Calculated properties

| Formula | Space group | Case | Functional | Volume per atom [Å3/atom] | experiment |
|---|---|---|---|---|---|
| PbSb2O6-type strontium metaantimonate | P-31m | -2% uniaxial strain along [0001] | GGA-PBEsol | 14 | unstrained SrSb2O6 (P-31m): volume = 14.35 Å³/atom (294 K, diffraction) |
| Mg4VN4 | P-43m | +1.2% biaxial strain in the (001) plane | GGA-PBEsol | 12 | - |
| SiWO5 | I4mm | - | LDA+U | 15 | - |
| TiPtS2Se2 | P2/m | - | optB88-vdW | 21 | - |
| L12 Cu3Al | Pm-3m | - | r2SCAN meta-GGA | 12 | - |
| TiTaC2 | R-3m | - | r2SCAN meta-GGA | 11 | - |
| gamma-InSe | R3m | - | PBE+D3(BJ) | 29 | - |
| ordered WS1.75Se0.25 | Cm | - | GFN1-xTB (tight binding) | 17 | - |
| Co2Ag2In3Al3 | Pm | - | PET-OMat-S (machine-learned potential) | 18 | - |
| ordered GaP0.25As0.75 | Amm2 | - | SevenNet-l3i5 (machine-learned potential) | 23 | - |
| beta-silicon nitride | - | started as P63/m | PET-MAD-S 1.6 (machine-learned potential) | 10 | volume = 10.40 Å³/atom (295 K, diffraction) |
| Hf2ZrGeO8 | R3m | - | r2SCAN meta-GGA | 10 | - |
| Pt2Pb7Sn | Cm | -1% biaxial strain in the (001) plane | PET-OMAD-S (machine-learned potential) | 26 | - |
| TiNb5C3N3 | Cm | -0.8% biaxial strain in the (010) plane | GGA-PBE | 11 | - |
| Mg10TlGa | C2 | -3% biaxial strain in the (001) plane | SevenNet-l3i5 (machine-learned potential) | 22 | - |
| Li2TaNbO6 | R3 | at 4 GPa | MACE-MPA-0 (machine-learned potential) | 11 | - |
| CrMoO6 | P4/n | - | PET-MAD-S 1.6 (machine-learned potential) | 13 | - |
| Sr2SnPbO6 | P4/mmm | - | SevenNet-l3i5 (machine-learned potential) | 15 | - |
| Al4P2AsBi | Pmm2 | at 1.5 GPa | DFT-LDA | 22 | - |
| ordered Sn0.1Si0.9 | Imm2 | - | PET-OMat-S (machine-learned potential) | 22 | - |
| copper | - | - | revPBE | 12 | volume = 11.81 Å³/atom (diffraction) |
| ScCdInO4 | R3m | - | SevenNet-l3i5+D3(BJ) (machine-learned potential) | 14 | - |
| rock salt cesium chloride | - | - | GGA-PBEsol | 41 | volume = 43.24 Å³/atom (diffraction) |
| LiAg3H4F8 | R-3m | at 3 GPa | GGA-PBEsol | 12 | - |